WMoC [P3m1] by WC => D(E) averaged from about 0.2 eV below to about 0.2 eV above EF 0.470 states/eV per atom, ⟨vF⟩ 6.469 10⁵ m/s
TaCo2Al [P4/mmm], on the lattice of TaRu2Al by DFT (PBE) => D(E) averaged from about 0.2 eV below to about 0.2 eV above EF 0.481 states/eV per atom, ⟨vF⟩ 3.069 10⁵ m/s, spin polarisation in the vicinity of the Fermi level 56.75 %, largest local spin magnetic moment μ_spin 1.053 Bohr magnetons; vs expt.: unstrained TaCo2Al (Fm-3m): ordered moment = 0.75 μB (for Co)
VWSi4 [No. 65] by LDA (VWN) => D(E) averaged from about 0.2 eV below to about 0.2 eV above EF 0.326 states/eV per atom
A15 Nb3Sn by DFT (PBE) => D(E) averaged from about 0.2 eV below to about 0.2 eV above EF 1.475 states/eV per atom
B1 ScSb, under biaxial strain of -1% in the (110) plane by DFT (PBE) => D(E) averaged from about 0.2 eV below to about 0.2 eV above EF 0.181 states/eV per atom, ⟨vF⟩ 6.673 10⁵ m/s, total energy per atom referenced to zero strain 2.225 meV/atom, average in-plane stress (tensile positive) -1.275 GPa
C15 CaIr2 [No. 227] by DFT (PBEsol) => D(E) averaged from about 0.2 eV below to about 0.2 eV above EF 0.953 states/eV per atom, Voigt–Reuss–Hill shear modulus 68.76 GPa, E_Hill 183.7 GPa, C11 255.0 GPa, C12 152.1 GPa, C44 83.51 GPa
LuCdGe [P63/mmc], on the lattice of LuAuGe by DFT (PBEsol) => D(E) averaged from about 0.2 eV below to about 0.2 eV above EF 0.403 states/eV per atom, orientationally averaged unscreened plasma frequency 4.548 eV, ħω_p,ab 4.090 eV, c-axis unscreened plasma energy 5.346 eV, ρ × λ (directional average) 15.52 10⁻¹⁶ Ω m², basal-plane resistivity scaling figure of merit (ρ0λ) 20.20 10⁻¹⁶ Ω m²
WNbCSi [Pmm2], on the lattice of WMoCSi by revTPSS => D(E) averaged from about 0.2 eV below to about 0.2 eV above EF 0.560 states/eV per atom, ⟨vF⟩ 3.533 10⁵ m/s
A15 V3Sb by MS2 (remark: doubtful) => D(E) averaged from about 0.2 eV below to about 0.2 eV above EF 0.419 states/eV per atom
RhCuAl2 [No. 156] by DFT (PBEsol) (remark: doubtful) => D(E) averaged from about 0.2 eV below to about 0.2 eV above EF 0.463 states/eV per atom
hcp Cd, under 4 GPa by PBE+D4 => D(E) averaged from about 0.2 eV below to about 0.2 eV above EF 0.262 states/eV per atom, ⟨vF⟩ 12.18 10⁵ m/s
SrCd2Si2 [No. 164] by DFT (PBE) => D(E) averaged from about 0.2 eV below to about 0.2 eV above EF 0.668 states/eV per atom
AlB2-type ZrB2, uniaxially strained by +0.8% along [11-20] by DFT (PBE) => D(E) averaged from about 0.2 eV below to about 0.2 eV above EF 0.100 states/eV per atom, total energy per atom referenced to zero strain 1.029 meV/atom, uniaxial stress (tension positive) 4.193 GPa
alpha-Ga, +1% [100] uniaxial strain, lateral dimensions fixed by DFT (PBEsol) => D(E) averaged from about 0.2 eV below to about 0.2 eV above EF 0.227 states/eV per atom, ⟨vF⟩ 7.824 10⁵ m/s, orientationally averaged unscreened plasma frequency 6.338 eV, ρ × λ (directional average) 14.55 10⁻¹⁶ Ω m²
ScAuGe [No. 186] by DFT (PBE) (remark: doubtful) => D(E) averaged from about 0.2 eV below to about 0.2 eV above EF 0.172 states/eV per atom
SrLi [No. 221] by DFT (PBEsol) => D(E) averaged from about 0.2 eV below to about 0.2 eV above EF 1.050 states/eV per atom, ⟨vF⟩ 4.585 10⁵ m/s, orientationally averaged unscreened plasma frequency 4.638 eV, ρ × λ (directional average) 12.45 10⁻¹⁶ Ω m²
A15 V3Pt [Pm-3n] by LAK => D(E) averaged from about 0.2 eV below to about 0.2 eV above EF 1.288 states/eV per atom
L12 ZrAl3 [Pm-3m] by DFT (PBE) => D(E) averaged from about 0.2 eV below to about 0.2 eV above EF 0.451 states/eV per atom, ⟨vF⟩ 7.377 10⁵ m/s, Voigt–Reuss–Hill shear modulus 65.58 GPa, E_Hill 162.4 GPa, C11 178.1 GPa, C12 65.85 GPa; vs expt.: ZrAl3 (I4/mmm): Young's modulus = 200 GPa (295 K, Berkovich nanoindentation)
Ag2InSn [P4/mmm] by r2SCAN+rVV10+SOC => D(E) averaged from about 0.2 eV below to about 0.2 eV above EF 0.303 states/eV per atom, ⟨vF⟩ 12.01 10⁵ m/s
L10 PdZn [No. 123] by r2SCAN meta-GGA => D(E) averaged from about 0.2 eV below to about 0.2 eV above EF 0.209 states/eV per atom, ⟨vF⟩ 11.18 10⁵ m/s
Ir3Ni [No. 187] by DFT (PBEsol) => D(E) averaged from about 0.2 eV below to about 0.2 eV above EF 1.378 states/eV per atom, ⟨vF⟩ 3.400 10⁵ m/s, Voigt–Reuss–Hill shear modulus 135.3 GPa, E_Hill 358.8 GPa, C11 586.8 GPa, C12 229.2 GPa
CsCl-type AgCd, under 3 GPa by DFT (PBEsol) => D(E) averaged from about 0.2 eV below to about 0.2 eV above EF 0.244 states/eV per atom, ⟨vF⟩ 14.71 10⁵ m/s, orientationally averaged unscreened plasma frequency 9.313 eV, ρ × λ (directional average) 8.809 10⁻¹⁶ Ω m²
γ-VH2, under biaxial strain of -0.5% in the (001) plane by DFT (PBEsol) => D(E) averaged from about 0.2 eV below to about 0.2 eV above EF 0.449 states/eV per atom, ⟨vF⟩ 3.576 10⁵ m/s, orientationally averaged unscreened plasma frequency 5.194 eV, ħω_p,ab 5.161 eV, c-axis unscreened plasma energy 5.258 eV, ρ × λ (directional average) 7.031 10⁻¹⁶ Ω m²
rock salt TiC by RPBE => D(E) averaged from about 0.2 eV below to about 0.2 eV above EF 0.150 states/eV per atom, ⟨vF⟩ 5.734 10⁵ m/s, orientationally averaged unscreened plasma frequency 3.599 eV, ρ × λ (directional average) 23.44 10⁻¹⁶ Ω m²
Ti2CIn [No. 194] by DFT-LDA => D(E) averaged from about 0.2 eV below to about 0.2 eV above EF 0.307 states/eV per atom
antiperovskite Ti3InC, with the lattice vectors of Ti3AlC by DFT (PBEsol) => D(E) averaged from about 0.2 eV below to about 0.2 eV above EF 0.641 states/eV per atom, orientationally averaged unscreened plasma frequency 2.927 eV, ρ × λ (directional average) 15.63 10⁻¹⁶ Ω m²
Heusler ZrCu2Al [No. 225] by PBEsol+SOC => D(E) averaged from about 0.2 eV below to about 0.2 eV above EF 0.313 states/eV per atom, ⟨vF⟩ 7.171 10⁵ m/s
Pt2Ga3 [No. 164] by AM05 => D(E) averaged from about 0.2 eV below to about 0.2 eV above EF 0.222 states/eV per atom
hcp Mg [P63/mmc] by r2SCAN meta-GGA => D(E) averaged from about 0.2 eV below to about 0.2 eV above EF 0.372 states/eV per atom, ⟨vF⟩ 9.994 10⁵ m/s, orientationally averaged unscreened plasma frequency 7.303 eV, ħω_p,ab 7.146 eV, c-axis unscreened plasma energy 7.608 eV, ρ × λ (directional average) 10.73 10⁻¹⁶ Ω m²
beta-brass (CuZn) [Pm-3m] by DFT-LDA => D(E) averaged from about 0.2 eV below to about 0.2 eV above EF 0.237 states/eV per atom, ⟨vF⟩ 13.74 10⁵ m/s
LaPt5 [P6/mmm] by r2SCAN meta-GGA => D(E) averaged from about 0.2 eV below to about 0.2 eV above EF 0.689 states/eV per atom
B1 HfN, under biaxial strain of +1.2% in the (110) plane by r2SCAN meta-GGA => D(E) averaged from about 0.2 eV below to about 0.2 eV above EF 0.302 states/eV per atom, ⟨vF⟩ 10.86 10⁵ m/s, orientationally averaged unscreened plasma frequency 9.188 eV, ρ × λ (directional average) 6.680 10⁻¹⁶ Ω m², total energy per atom referenced to zero strain 5.538 meV/atom, average in-plane stress (tensile positive) 6.160 GPa; vs expt.: HfN (Fm-3m): plasma energy = 8.09 eV (film, 295 K, Drude-Lorentz fit to published optical spectra)